First-principles data

| Compound | Space group | Method | Result |
|---|---|---|---|
| Sr₂Al₂SiO₇ | #4 | an estimate of Ce³⁺'s light (r²SCAN+U ΔSCF and a learned potential's force constants, scaled to measurement) | estimated Eem (Ce³⁺, 5d→4f) 3.46 eV |
| Ca₂Rh₃Si (101̄1) | #166 | r²SCAN | adsorption energy of intact N₂ (r²SCAN) -1.28 eV |